Compound & Symmetry & experimental value & Theory & Formation enthalpy [eV atom⁻¹] \\
\hline
Ag2In2Te3Se & C2 & - & r²SCAN+rVV10 & -0.36 \\
SrCuTeF & P4/nmm & - & r2SCAN & -2.12 \\
Ca₃BeAl₆O₁₃ & R3m & - & r2SCAN & -3.16 \\
Ge₂OF₅ & C2 & - & r²SCAN+rVV10 & -2.19 \\
ZrVO3 & R3c & - & r²SCAN+U & -3.12 \\
ZnGeAs₂ & P-4m2 & ZnGeAs2 (I-42d): formation enthalpy = -73.2 kJ/mol & r²SCAN+rVV10 & -0.19 \\
LiFeF4 & P21/c & - & r²SCAN+U & -2.82 \\
Mg₆SiO₈ & Fm-3m & - & HSE06 & -2.82 \\
Bi2MnO4 & P21/c & - & r²SCAN+U & -1.54 \\
chalcopyrite-type AgFeS₂ & - & - & r2SCAN & -0.44 \\
IrTe₃ & Pnnm & - & r²SCAN+rVV10 & -0.28 \\
ErCl₃ & I4/m & ErCl3 (C2/m): formation enthalpy = -996.9 kJ/mol (powder, average of published experimental values) & r²SCAN+rVV10 & -2.66 \\